Calculated properties

Formula, Symmetry, Functional, Remark, V/N [Å3/atom], observed
Cd3Se2S, Cc, r2SCAN meta-GGA, -, 27.6, -
ScGaO3, No. 12, SevenNet-0 (machine-learned potential), -, 12.2, -
W4CrMoN6, No. 1, PET-OMat-S (machine-learned potential), -, 10.0, -
ZnI2O6, No. 143, SevenNet-l3i5+D3(BJ) (machine-learned potential), -, 14.3, -
Ge2SiN4, R3m, DFT-LDA, -, 9.1, -
HfTiO4, P2/c, MACE-MPA-0+D3(BJ) (machine-learned potential), doubtful: it relaxed to a cell whose proportions differ from the given one's by over 8%, 10.5, -
Ba, Im-3m, PET-MAD-S 1.6 (machine-learned potential), -, 63.0, "volume = 63.44 Å³/atom (300 K, diffraction)"
NaNbSe2, No. 194, DFT (PBEsol), -, 19.9, volume = 20.10 Å³/atom (diffraction)
Ag3Pd, Pm-3m, DFT (PBE), -, 17.1, -
NiFe, P-6m2, EAM (force field), -, 10.6, NiFe (P4/mmm): volume = 11.49 Å³/atom (diffraction)
SnZnSeTe, No. 160, PET-OMAD-S (machine-learned potential), -, 24.3, -
silicon, -, DFT (PBE), -, 20.5, "volume = 20.02 Å³/atom (298 K, diffraction)"